Computed values

Crystal & Symmetry & System & measured & Functional & Remark & Result \\
\hline
orthorhombic W$_2$NbTiN$_4$ & Amm2 & neutral N interstitial (N$_\text{i}$), 24-atom cell, chemical potentials of the pure elements & - & hybrid DFT (HSE06) & doubtful: it includes the strain energy of another functional's geometry & formation enthalpy 3.96 eV \\
rhombohedral In$_2$Zn$_2$Mg$_2$Sr (11-20) surface & R-3m & 11.5 Å thick film & - & DFT (r2SCAN) & - & average nearest-neighbor distance 2.841 Å; slab thickness between the outermost nuclei 9.573 Å; shortest interatomic contact 2.563 Å \\
rhombohedral Al$_7$NAs$_6$ & R3 & neutral As interstitial (As$_\text{i}$), calculated in a cell of 42 atoms & - & TASK & - & net spin magnetisation per cell 1 μB; maximum site-projected spin moment 0.158 μB \\
trigonal nickel diselenide & P-3m1 & two-dimensional (2D) nanosheet, number of layers: 2 & - & r2SCAN+D3(BJ) & - & work function 5.14 eV \\
wurtzite gallium phosphide & - & Zn dopant on a Ga site (ZnGa), 1 out of 18 & - & PET-OMat-S (machine-learned potential) & - & substitution energy 0.51 eV \\
Ge2SbTe4 & C2/m & (110) surface, 11.6 Å film & - & HSEsol & - & calculated energy gap 0.00 eV \\
tetragonal GaZn$_2$Rh & P4/mmm & neutral Rh-on-Zn antisite defect (RhZn), calculated in a cell of 32 atoms & - & r2SCAN+rVV10 & - & electronic DOS in a window of about ±0.4 eV centered on the Fermi energy 0.345 states/eV per atom \\
trigonal ordered Sn$_{0.375}$Ge$_{0.25}$Si$_{0.375}$ & P3m1 & neutral Ge vacancy (VGe) (next to 4 Si), 32-atom cell, chemical potentials of the pure elements & - & DFT (LDA) & doubtful: it includes the strain energy of another functional's geometry & formation enthalpy 1.63 eV \\
tetragonal NiYP$_2$ (100) surface & I-4m2 & 5.7 Å thick film & - & OFR2 & doubtful: it includes the strain energy of another functional's geometry & surface energy σ 1.73 J/m2 \\
tetragonal Al$_2$AgLiS$_4$ & I-4 & - & - & DFT-PBEsol & - & volume 20.1 Å³/atom \\
hexagonal GaAu$_2$Mg (10-10) surface & P6$_3$/mmc & 3.8 Å thick film & - & MGGAC & doubtful & electronic DOS in a window of about ±0.2 eV centered on the Fermi energy 0.322 states/eV per atom \\
Ti2Ag & I4/mmm & - & - & rMS-RPBEl & - & electronic DOS in a window of about ±0.4 eV centered on the Fermi energy 0.730 states/eV per atom \\
tetragonal RuIr$_4$ & I4/m & - & - & DFT (r2SCAN) & - & unit cell dimension a 6.070 Å; c 3.837 Å; mass density 20.44 g/cm3; average nearest-neighbor distance 2.701 Å; mean Ru–neighbor distance (12 nearest neighbors) 2.711 Å \\
tetragonal CrTi$_2$Zr$_2$N$_5$ (110) surface & I4mm & 8.7 Å thick film & - & PET-OMat-S (machine-learned potential) & not the ground state & surface energy σ 0.88 J/m2 \\
monoclinic HgCu$_2$GeS$_3$Te (010) surface & Cm & 11.9 Å thick film & - & hybrid DFT (HSE06) & - & average nearest-neighbor distance 2.316 Å; slab thickness between the outermost nuclei 11.77 Å; shortest interatomic contact 2.140 Å \\
orthorhombic Rb$_2$GeClI$_2$Br & Immm & - & - & PET-MAD-S 1.6 (machine-learned potential) & - & bulk modulus B$_0$ 17 GPa \\
rhombohedral Al$_4$Co$_3$ (11-20) surface & R3m & 4.1 Å thick film & - & DFT-PBEsol & - & surface energy σ 1.80 J/m2 \\
orthorhombic Zr$_3$YN$_4$ & Cmmm & neutral N vacancy (VN) (next to 2 Y and 4 Zr), calculated in a cell of 32 atoms & - & r2SCAN+SOC & - & electronic DOS in a window of about ±0.4 eV centered on the Fermi energy 0.295 states/eV per atom \\
triclinic ZnMg$_{11}$Ba & P-1 & neutral Zn-on-Mg antisite defect (ZnMg) (next to 2 Ba, 9 Mg and 1 Zn), 26-atom cell, chemical potentials of the pure elements & - & hybrid DFT (HSE06) & doubtful: it includes the strain energy of another functional's geometry & formation enthalpy -0.05 eV \\
CaNi4Sb2 & P42/mnm & (100) surface, 3.8 Å film & - & PBEsol+DMFT & - & max. long-lived d moment (PM state) 0.377 μB; maximum short-time (τ = 0) d-shell moment 0.995 μB; quasiparticle mass enhancement 2.037 \\
H$_2$Cd$_2$O$_3$ & - & neutral H vacancy (VH) in a sheet, calculated in a cell of 28 atoms & - & HISS & doubtful & calculated largest energy gap near the Fermi level 2.067 eV \\
ReAl12 & Im-3 & (001) surface, 7.5 Å film & - & PET-OMAD-S (machine-learned potential) & - & surface energy σ 1.21 J/m2 \\
monoclinic Cu$_8$Y$_3$Mg & Cm & neutral Y vacancy (VY) (next to 12 Cu, 1 Mg and 3 Y), 36-atom cell, chemical potentials of the pure elements & - & DFT (r2SCAN) & - & formation enthalpy 0.79 eV \\
monoclinic InNa$_3$P$_2$ & P2$_1$/c & Sn dopant on an In site (SnIn) (site 1 of 2), 1 out of 8 & undoped InNa3P2 (P21/c): band gap = 1.37 eV (powder, UV-Vis reflectance) & hybrid DFT (HSE06) & - & calculated largest energy gap near the Fermi level 1.139 eV; calculated energy of the lowest unoccupied state relative to the highest occupied state 0.000 eV \\
monoclinic RhIr$_3$Si$_4$ & Pm & neutral Ir interstitial (Ir$_\text{i}$), calculated in a cell of 32 atoms & - & MS-B86bl & doubtful: a label or description may not fit the structure that was computed & electronic DOS in a window of about ±0.4 eV centered on the Fermi energy 0.333 states/eV per atom \\
W3SnS4Se4 & Pm & - & - & rev-vdW-DF2 & - & electronic DOS in a window of about ±0.4 eV centered on the Fermi energy 0.225 states/eV per atom \\
hexagonal strontium telluride (10-10) surface & P6$_3$/mmc & 4.0 Å thick film & SrTe (Fm-3m): electron affinity = 2.4 eV (temperature dependence of conductivity and thermionic emission) & HISS+SOC & - & E$_{vac}$ − E$_{CBM}$ 2.46 eV \\
BaCu2P4 & Fddd & - & - & DFT-PBEsol & - & enthalpy of formation -0.30 eV atom⁻¹ \\
tetragonal ordered Hg$_{0.75}$Zn$_{0.25}$Se & I-42m & - & - & hybrid DFT (HSE06) & - & volume 27.7 Å³/atom \\
trigonal PbFe$_2$Ba$_3$O$_9$ & P-3m1 & - & - & PBEsol+DMFT & - & calculated energy gap 0.00 eV \\
rhombohedral AlAuS$_2$ & R-3m & - & - & DFT (r2SCAN) & - & effective mass of electrons 0.32 m_e \\
tetragonal beryllium selenide & P4/nmm & P dopant on a Se site (PSe), 1 out of 16 & - & r2SCAN+D4 & doubtful: it includes the strain energy of another functional's geometry & substitution energy 2.68 eV \\